Computed values

| Compound | Symmetry | Theory | Computed minimum direct band gap [eV] | measured |
|---|---|---|---|---|
| MgZn3S4 | P3m1 | r²SCAN+D3(BJ) | 2.968 | Zn0.75Mg0.25S (alloy, P63mc): band gap = 3.95 eV (film, 300 K, optical transmission) |
| CuAlTe2 | I-42d | HSE06 hybrid DFT | 1.789 | band gap = 2.06 eV (approximate) |